Compound	Symmetry	Case	Theory	Remark	Result	measured
VNbY2O8	I-4m2, #119	-	LDA	-	electron effective mass 1.18 electron masses	-
Sc2InAl2N5	Imm2	(010) surface, 8.8 Å film	r²SCAN+D3(BJ)-ATM	-	computed smallest direct gap 1.968 eV	-
RuLaSi2 (010) surface	P2_1/m, #11	8.2 Å film	PBEsol	-	surface energy 1.60 J/m²	-
PtFe5Pd	Cm, #8	-	EAM (force field)	-	shear modulus (Hill average) 78.21 GPa; Young's modulus (Hill average) 208.4 GPa; highest zone-centre vibration of the computed cell 312.0 cm⁻¹; Poisson's ratio (Hill average) 0.333; longitudinal speed of sound in a polycrystal 5.196 km/s; transverse speed of sound in a polycrystal 2.603 km/s	-
Al2Ga4Ca3	C2/m, #12	-	HSE06	doubtful: it includes the strain energy of another functional's geometry	formation energy -0.45 eV per atom	-
LaSF	P-6m2, #187	-	SevenNet-0 (machine-learned potential)	-	volume 20.3 Å³ per atom	LaSF (P4/nmm): volume = 19.09 Å³/atom (diffraction)
ScPdP	P31m	Au substituting for Pd, 1 in 9	PBEsol	doubtful: the average over energy may be far from the value at the Fermi level itself, and can even change the other way	density of states within about 0.4 eV of the Fermi level 0.223 states/eV per atom	-
ordered Hf0.5Ti0.5VGe	I4mm, #107	Ta_V, 1 in 10	r²SCAN	-	density of states within about 0.4 eV of the Fermi level 0.546 states/eV per atom	-
double perovskite ScBa2SbO6	-	S_O, 1 in 24	HSE06	-	computed widest gap near the Fermi level 4.435 eV; computed gap between filled and empty levels 4.435 eV	undoped ScBa2SbO6 (Fm-3m): band gap = 4.2 eV (powder, diffuse reflectance)
Zn3Mo (0001) surface	P6_3/mmc, #194	4.4 Å film	r²SCAN	-	mean distance to the nearest neighbour 2.529 Å; distance between the film's outermost nuclei 2.807 Å; shortest distance between two atoms 2.518 Å	-
Ca2AsH	Cmcm, #63	V_As^×, 32-atom cell	DD-r²SCANH	-	computed gap between filled and empty levels 0.735 eV; net spin moment of the cell 1 μB; largest spin moment on one atom 0.051 μB	-
LiTaRuSi	F-43m	(110) surface, 6.4 Å film	PBEsol+DMFT	-	computed band gap 0.00 eV	-
LiNbOsSn	F-43m	(110) surface, 11.1 Å film	vdW-DF3-opt1	-	work function 4.10 eV	-
ThCrS3	Pnma	(001) surface, 11.7 Å film	PBEsol	not the ground state	work function 4.17 eV	-
Zr2PS2	R-3m, #166	sheet, 1 layer	r²SCAN	-	density of states within about 0.2 eV of the Fermi level 0.368 states/eV per atom	-
Fe2Ti4As3 (010) surface	Amm2, #38	22.1 Å film	r²SCAN	doubtful	density of states within about 0.2 eV of the Fermi level 0.547 states/eV per atom; spin polarisation near the Fermi level -30.19 %; largest spin moment on one atom 3.021 μB	-
AlZnCu2Sc4 (11-20) surface	R-3m, #166	11.6 Å film	PBEsol	-	surface energy 1.42 J/m²	-
Heusler Co2MnGa	Fm-3m	Ru substituting for Ga, 1 in 8	r²SCAN	-	density of states within about 0.4 eV of the Fermi level 0.764 states/eV per atom; spin polarisation near the Fermi level 5.58 %; net spin moment of the cell 40.06 μB; largest spin moment on one atom 3.141 μB	-
VRh3	Pm-3m	-	r²SCAN	-	lattice constant a 3.779 Å; density 11.07 g/cm³; mean distance to the nearest neighbour 2.672 Å; mean distance from V to its 12 nearest neighbours 2.672 Å	a = 3.795 Å (L1_2)
RhSbS3	-	Ir_Rh in a sheet, 1 in 8	LDA	-	ionization energy 5.07 eV	-
HfMoCr4	F-43m	neutral Mo vacancy, 24-atom cell, from the pure elements	HSE06	doubtful: it includes the strain energy of another functional's geometry	formation energy 4.48 eV	-
Ag3Sc2	I4/mmm, #139	-	SG4	-	density of states within about 0.4 eV of the Fermi level 0.698 states/eV per atom	-
perovskite VScO3	-	F_i^×, 40-atom cell, from the pure elements	r²SCAN	-	formation energy -1.56 eV	-
Mg2Zn3STe4	R3m	(11-20) surface, 6.4 Å film	HSEsol	-	ionization energy 5.89 eV	-